First-principles data

- layered lithium cobalt oxide (R3̄m): GLLB-SC CBM effective mass 1.74 m_0
- tantalum pentoxide (Cmmm), +1% biaxial strain in the (100) plane: HSE06@PBE calculated lowest direct band-gap energy E_dir 4.499 eV [experiment: unstrained Ta2O5 (Amm2): band gap = 4.0 eV (powder, diffuse reflectance)]
- CsI₂Li (P3̄m1): GGA-PBEsol formation energy from the elements -1.48 eV per atom
- AlMo₄W₃ (P2), +2.4% shear strain between [010] and [100]: r²SCAN density of states N(E) averaged over approximately EF ± 0.2 eV 0.513 states/eV per atom, total energy per atom referenced to zero strain 3.122 meV atom⁻¹, shear stress 2.688 GPa
- tantalum disilicide (Fddd): GGA-PBE average volume per atom 14.8 Å3/atom [experiment: TaSi2 (P6422): volume = 14.47 Å³/atom (diffraction)]
- Hf₂O₆PbSr (Amm2): DFT-LDA wavenumber of the lowest-lying optical phonon at the Brillouin zone centre (negative if imaginary) -37.34 cm⁻¹
- GeSi (P6̄m2), +1.6% biaxial strain in the (10-10) plane: Tersoff (force field) average volume per atom 21.8 Å3/atom
- CdGaInO₄ (R3m): PBE+D3(BJ) (remark: doubtful: it includes the strain energy of another functional's geometry) formation energy from the elements -1.53 eV per atom
- MgO₄Zn₃ (P3m1), +0.5% biaxial strain in the (11-20) plane: GGA-PBEsol calculated electronic band gap 1.08 eV [experiment: MgO4Zn3 (alloy, P63mc): band gap = 3.83 eV (film, optical absorption)]
- NbO₈Ta₂W (C2/m), -2.4% biaxial strain in the (001) plane: GGA-PBE lattice constant a 9.718 Å, b-axis lattice constant 5.561 Å, length of lattice vector c 5.115 Å, theoretical density 9.211 g/cm^3, average nearest-neighbor distance 2.006 Å, minimum distance from Nb to its nearest neighbors 2.023 Å
- AsIn₄P₃ (Cm), +1.5% biaxial strain in the (001) plane: HSE06@PBE calculated electronic band gap 0.80 eV
- GeTa (F4̄3m): GGA-PBEsol average volume per atom 24.1 Å3/atom
- Al2NP (P3m1), -2% biaxial strain in the (0001) plane: r²SCAN lattice strain Δd/d0 of the (0001) planes 0.929 %
- GeSi₃ (P4̄m2): GFN1-xTB (tight binding) elastic stiffness coefficient c44 52.22 GPa, Voigt-Reuss-Hill Poisson ratio ν_VRH 0.275, estimated Vickers hardness (empirical correlation) 6.485 GPa, longitudinal wave speed cL in a polycrystal 6.920 km s⁻¹, isotropic aggregate VS 3.857 km s⁻¹, Debye temperature derived from elastic moduli 452.5 K
- GeNi₃Pt₃Si₅ (Pm), +2.4% shear strain between [010] and [001]: SevenNet-0 (machine-learned potential) total energy per atom referenced to zero strain -0.655 meV atom⁻¹, shear stress -0.379 GPa
- Ga2SeS (P3m1), P3m1 order with 0% unlike pairs: HSE06@PBE calculated electronic band gap 1.89 eV
- zinc pyroarsenate (C2/m): GGA-PBEsol (remark: without LO-TO splitting) highest optical phonon frequency at Γ 952 cm⁻¹
- Ru3Pt2Ni3 (P4mm): PET-OMat-S (machine-learned potential) arithmetic mean of the Voigt and Reuss shear moduli 122.4 GPa, isotropic Young's modulus in the Voigt–Reuss–Hill (VRH) scheme 313.6 GPa, elastic stiffness coefficient c11 375.0 GPa, elastic stiffness coefficient c12 173.0 GPa, elastic stiffness coefficient c13 183.3 GPa, elastic stiffness coefficient c33 323.6 GPa
- Ge₂N₈PbSi₃ (Pm): GGA-PBE (remark: doubtful) hole effective mass mh* harmonically averaged over directions 1.580 m_0
- hcp thallium, +1% biaxial strain in the (0001) plane: GGA-PBE (remark: doubtful: the k-mesh, or the interpolation on it, may be too coarse; without LO-TO splitting) highest optical phonon frequency at Γ 80 cm⁻¹
- CSi₃ (P3m1): PET-MAD-S 1.6 (machine-learned potential) wavenumber of the lowest-lying optical phonon at the Brillouin zone centre (negative if imaginary) 157.9 cm⁻¹
- AlCl₆Cs₂Cu (P3̄m1): GGA-PBEsol (remark: without LO-TO splitting) highest optical phonon frequency at Γ 348 cm⁻¹
- Cu₂GaInO₄ (P3̄m1), +2% uniaxial strain along [0001]: GGA-PBEsol calculated electronic band gap 0.35 eV
- GeIrLa (I4₁md), +1.6% uniaxial strain along [001], other dimensions held: GGA-PBEsol density of states N(E) averaged over approximately EF ± 0.2 eV 0.550 states/eV per atom, total energy per atom referenced to zero strain 3.559 meV atom⁻¹, σ_uniaxial (tensile > 0) 3.006 GPa
- Hf2NbN2 (R3m): SevenNet-0 (machine-learned potential) formation energy from the elements -1.35 eV per atom
- CdZnTe2 (P-4m2): r²SCAN calculated electronic band gap 1.34 eV
- In3Ga3WO12 (R3): optB86b-vdW hole effective mass mh* harmonically averaged over directions 4.488 m_0
- Ni₃PdSi₄ (Pm): MACE-MPA-0 (machine-learned potential) average volume per atom 12.8 Å3/atom
- TiO2 (P42/mnm), on the lattice of GeO2: GGA-PBE total (electronic + ionic) dielectric constant 103.0 [experiment: unstrained TiO2 (rutile, P42/mnm): static permittivity = 114]
- CdMnSeTe (Cm), -1.5% uniaxial strain along [100]: DFT-LDA max. atomic spin moment ms 4.162 μB
- L21 Co₂SnZr: MACE-MPA-0 (machine-learned potential) average volume per atom 15.4 Å3/atom [experiment: volume = 15.13 Å³/atom (diffraction)]
- PdNi2 (C2/c), +0.8% biaxial strain in the (010) plane: GGA-PBEsol density of states N(E) averaged over approximately EF ± 0.2 eV 1.621 states/eV per atom, spin polarization ratio near the Fermi energy -80.90 %, max. atomic spin moment ms 0.787 μB, total energy per atom referenced to zero strain 1.672 meV atom⁻¹, mean biaxial stress (tension positive) 3.141 GPa